First-principles data

Calculations on InLiO in P4/mmm with DFT-PBE yield a density of states within about 0.4 eV of the Fermi level of 0.158 states/eV per atom.
Calculations on AlTaO4 in C2/m (under uniaxial strain of -0.75% in the [010] direction) with HSE06@PBE yield a computed band gap of 6.07 eV.
With DFT-PBE, we obtain for Ni2B in I4/mcm (-1% biaxial strain in the (100) plane) a volume of 8.7 Å³/atom. When unstrained Ni2B (I4/mcm) is measured, the volume is 8.82 Å³/atom (diffraction).
Calculations on SnSi6C7 in R3m (biaxially strained by -2% in the (11-20) plane) with MACE-MPA-0 (machine-learned potential) yield an energy relative to the unstrained cell of 13.47 meV/atom and a mean in-plane stress, positive in tension of -9.780 GPa.
Calculations on CoPt in Pm-3m (with the lattice vectors of CoTi) with RPBE yield a magnetic moment of 1.17 μB/atom. Measurements on unstrained CoPt (L1_0, P4/mmm) find a saturation moment per atom of 0.95 μB (sample only partially ordered, neutron diffraction).
Calculations on HgZn2S2Se in P3m1 with DFT-PBEsol (remark: without LO-TO splitting) yield a highest zone-center phonon of 323 cm-1.
Calculations on rock-salt RbF in Fm-3m with PW91 yield a computed smallest direct gap of 5.647 eV. As measured, it has a band gap of 10.0 eV (approximate value).
With DFT-PBE, we obtain for NdFe6SnGe5 in Cmcm a volume of 15.1 Å³/atom.
Calculations on ZnGeSn2P4 in I-4 with DFT-PBE yield a formation energy of 0.01 eV/atom.
Calculations on HfSnSe4 in P-3m1 with optB88-vdW yield a volume of 26.5 Å³/atom.
Calculations on NiSi2 in Fm-3m (under uniaxial strain of -1% in the [111] direction) with DFT-PBE yield a lowest optical phonon at the zone centre (negative if imaginary) of 296.1 cm⁻¹.
With MACE-MPA-0 (machine-learned potential), we obtain for AgZn2GaO4 in P2/m (remark: without LO-TO splitting) a highest zone-center phonon of 600 cm-1.